Computed values

crystal  space group  case  method  result  experiment
Ir2USi2(105) surface  I4/mmm, #139  -  r2SCAN  surface energy σ 1.89 J/m²  -
FeCaOSe  Pnma, #62  -  r2SCAN  elastic shear modulus 31 GPa; Young's modulus (Y) 80 GPa  -
Cd2MgTe3  Imm2, #44  -  r2SCAN+rVV10  volume 34.2 Å³/atom  -
monoclinic Cu2SiS3  -  temperature: 300, mass of: S, mass: 127.6  Boltzmann equation in r2SCAN, with S's mass set to 127.6  Tr(κ_ph)/3 at T = 300 K from the phonon Boltzmann equation at the r2SCAN level, with one atomic species assigned a different mass 4.40 W m-1 K-1; lattice thermal conductivity along the most conductive direction at 300 K (BTE, r2SCAN, atomic mass of one element changed) 5.01 W m-1 K-1; r2SCAN BTE phonon thermal conductivity κ_ph in the direction of poorest heat conduction at 300 K, with one element assigned a different mass 4.08 W m-1 K-1; ratio of maximum to minimum directional lattice thermal conductivity at 300 K from the Boltzmann transport equation with r2SCAN and an altered atomic mass for one element 1.23; κ_lat (avg., isotopically pure, 300 K, r2SCAN-BTE, mass of one element modified) 4.44 W m-1 K-1; mean relative phonon linewidth at 300 K (BTE, r2SCAN, one element's mass changed) 2.41 %  -
Ga6PdLa  P4/mmm, #123  -  r2SCAN  transport spin polarisation P_t (negative for minority spin) 0.00 %; minimum plasma frequency over all directions 3.45 eV; maximum plasma frequency over all directions 5.25 eV; resistivity–MFP product 17.7 10⁻¹⁶ Ω m²; ρ × λ (best axis) 14.6 10⁻¹⁶ Ω m²; resistivity–mean free path product along the least favorable axis 31.3 10⁻¹⁶ Ω m²  -
Ga2Cu3Ca  Cmmm, #65  -  r2SCAN  calculated energy gap 0.00 eV  -
SrCa3O4  C2/m  temperature: 300  HSE06  c-axis κ_l at T = 300 K obtained by solving the BTE at the HSE06 level 6.34 W m-1 K-1  -
alpha-Cu3V2O8  P-1  -  Boltzmann equation in r2SCAN+U  relative contribution of phonon coherences to the lattice thermal conductivity at 300 K (BTE, r2SCAN+U) 9.63 %; mean phonon Γ/ω (r2SCAN+U, 300 K) 2.6 %  -
GaNiHf  P-62m, #189  -  r2SCAN  spectral width of the hyperbolic region 0.47 eV; chroma C* 1; L* colour parameter 79; a* (redness/greenness) -1; yellowness (b*) 1; smallest principal value of ħω_p 0.80 eV  -
ordered Mg0.75Zn0.25Te  P-43m, #215  -  r2SCAN  ε_inf 5.57  -
Sr4GaSn3  Pmm2  -  r2SCAN  transport spin polarisation P_t (negative for minority spin) 0.00 %; minimum plasma frequency over all directions 0.54 eV; maximum plasma frequency over all directions 3.06 eV; resistivity–MFP product 56.0 10⁻¹⁶ Ω m²; ρ × λ (best axis) 28.1 10⁻¹⁶ Ω m²; resistivity–mean free path product along the least favorable axis 462.6 10⁻¹⁶ Ω m²  -
Gd3AsO7  Pnma, #62  -  r2SCAN  E_f -3.06 eV/atom  -
Ti3SnO8  P2  -  r2SCANh  ε_inf 5.47; lowest zone-centre optical mode frequency 138 cm⁻¹; highest zone-centre vibrational frequency including the LO shift 848 cm⁻¹  -
chalcopyrite GaCuS2  -  temperature: 300  PBEsol  lattice thermal conductivity κ_l parallel to c at T = 300 K from Boltzmann transport calculations with the PBEsol functional 15.69 W m-1 K-1  thermal conductivity 9.3 W/(m K) (295 K)
FeMnB3  Cmcm, #63  -  r2SCAN  largest atomic magnetic moment 2.59 μ_B; magnetization 0.00 T; magnitude of the spin polarisation of the Fermi-level density of states 0.00 %; energy change from FM to the most stable non-FM ordering -77 meV per magnetic atom  -
AlInZn3O6  R3m, #160  -  HSE06  magnetic moment per atom 0.00 Bohr magnetons per atom  -